- lanthanum diselenide (LaSe2) [Immm, #71], (010)-plane biaxial strain: +0.75%: DFT-HSE06 atomic volume 29.9 Å3/atom
- La3Zn2Ga [P4/mmm], -1.5% biaxial strain in the (100) plane: r²SCAN+SOC atomic volume 26.3 Å3/atom
- BaSbO3 [P-1]: vdW-DF2 atomic volume 16.5 Å3/atom
- delafossite silver indium oxide, uniaxially strained by -2% along [11-20]: DFT-HSE06 atomic volume 14.7 Å3/atom; vs experiment: unstrained AgInO2 (R-3m): volume 14.63 Å³/atom (diffraction)
- β-gallium sesquioxide [C2/m, #12]: HISS atomic volume 10.3 Å3/atom; vs experiment: volume 10.44 Å³/atom (273 K, diffraction)
- Ca5SrP3At3 [Cm, #8], at a pressure of 3 GPa: optPBE-vdW atomic volume 29.7 Å3/atom
- chalcopyrite silver aluminium diselenide: DFT-r2SCAN atomic volume 24.6 Å3/atom; vs experiment: volume 23.83 Å³/atom (diffraction)
- Mg6NPBi2 [Fm-3m]: r²SCAN+rVV10 atomic volume 19.8 Å3/atom
- Al3PtWTi [Amm2, #38], uniaxially strained by -1% along [010]: DFT-r2SCAN atomic volume 15.0 Å3/atom
- AgCa2 [I4/mmm, #139]: BEEF-vdW atomic volume 32.2 Å3/atom
- ditin trisulfide (Sn2S3) [C2/m, #12]: r²SCAN+rVV10 atomic volume 23.1 Å3/atom; vs experiment: Sn2S3 (Pnma): volume 23.34 Å³/atom (diffraction)
- In3NaP2Te2 [P-4m2, #115]: DFT-r2SCAN atomic volume 31.4 Å3/atom
- RbPbIrH6 [P3m1]: DFT (LDA) atomic volume 13.1 Å3/atom
- Al2CuAsSe2 [I-4m2, #119]: DFT-r2SCAN atomic volume 22.0 Å3/atom
- InCsF2Cl2 [P4/mmm, #123]: DFT-PBEsol atomic volume 25.0 Å3/atom
- sodium tetrachlorozincate (Na2ZnCl4) [Cmmm, #65]: LAK atomic volume 23.1 Å3/atom